DFT results

We ran HSE06 on GeAsTe [Pnna] and found that its calculated band gap is 1.79 eV. When beta-tin is calculated with r2SCAN, the calculated band gap is 0.00 eV. Experimentally, it has a band gap of 0 eV (a metal, no gap). When tungsten sulfoselenide [P$\bar{3}$m1] is calculated with HSE06, the calculated band gap is 1.17 eV. Measurements on WSeS (P3m1) find an optical gap of 1.84 eV (film, 1 layer, photoluminescence band centre). When MoFeSi [F$\bar{4}$3m] is calculated with HSE06, the calculated band gap is 0.31 eV. When TeS2 [R-3m] is calculated with HSE06, the calculated band gap is 0.78 eV. When Ga4Ge2As4H5BrCl4 [P3m1] is calculated with HSE06, the calculated band gap is 1.37 eV. When MgZn$_2$BeTe$_4$ [I$\bar{4}$] is calculated with G0W0 with spin-orbit coupling, the calculated band gap is 2.97 eV. When InGa2Ta3N8 [R-3m] is calculated with r2SCANh, the calculated band gap is 0.60 eV. When ordered Cd$_{0.8}$Zn$_{0.2}$Se [R3m] is calculated with HSE06, the calculated band gap is 1.57 eV. When Ta$_3$W$_2$B$_{12}$ [Immm] is calculated with r2SCAN, the calculated band gap is 0.00 eV. We ran r2SCAN on CaMnGe [P4/nmm] and found that its calculated band gap is 0.11 eV. We ran DD-r2SCANH with spin-orbit coupling on Cu$_2$B$_2$Se$_3$S [C2] and found that its calculated band gap is 2.36 eV.